Calculated properties

formula; space group; case; functional; average volume per atom [Å^3/atom]; expt.
Bi2SnTe4; R-3m; -; r2SCAN+rVV10; 34.0; -
Cs4MnFe3O8; P21/m; -; hybrid DFT (HSE06); 18.8; -
AlN₅Zr₃; P6̄m2; -; DFT (r2SCAN); 13.2; -
Sb₃SrZn; P2₁/m; -; DFT (r2SCAN); 28.8; -
Fe₂S₄Zn; Pmn2₁; -; DFT (r2SCAN); 20.7; -
GeO₆W₂; P4₂/mnm; -; DFT (r2SCAN); 10.5; -
Sc3B; Cmcm; -; DFT (r2SCAN); 19.3; -
GeO₂Zn; Pna2₁; -; DFT (r2SCAN); 15.4; -
AgAs₅Si₃; P2₁/m; -; r2SCAN+rVV10; 21.8; -
titanium monoxide (TiO); Pm3̄m; -; r2SCAN+U; 11.4; TiO (Fm-3m): volume = 9.89 Å³/atom (diffraction)
CGaHf; P4/nmm; -; DFT (r2SCAN); 16.5; -
Lu₃NZn; Pm3̄m; -; DFT (r2SCAN); 19.6; -
AlMoS₅Zr; R3m; spin polarization neglected; r2SCAN+rVV10; 19.6; -
N₂TaZn; Fd3̄m; -; DFT (r2SCAN); 10.5; -
FMg₂Se₄V; P6₃/mmc; -; r2SCAN+rVV10; 22.2; -
Cu2MgO3; Pmmn; -; DFT (r2SCAN); 10.0; volume = 9.94 Å³/atom (diffraction)
AlGe; Pmma; -; DFT (r2SCAN); 19.5; -
ScAu2Al; P63/mmc; -; DFT (r2SCAN); 18.3; -
Ag₃GaO₅Si; P4̄; -; DFT (r2SCAN); 13.4; -
Al₂AsAu₅Sr; P2₁/m; -; DFT (r2SCAN); 20.1; -
Ba₃InN₄Sc; P2₁/m; -; DFT (r2SCAN); 22.1; -
As₂Ge₆In₂Sr; P3̄m1; -; DFT (r2SCAN); 25.3; -
Se₅SnWZn; P1; -; r2SCAN+rVV10; 23.7; -
Li10Rh2H7; Pmm2; -; DFT (r2SCAN); 10.0; -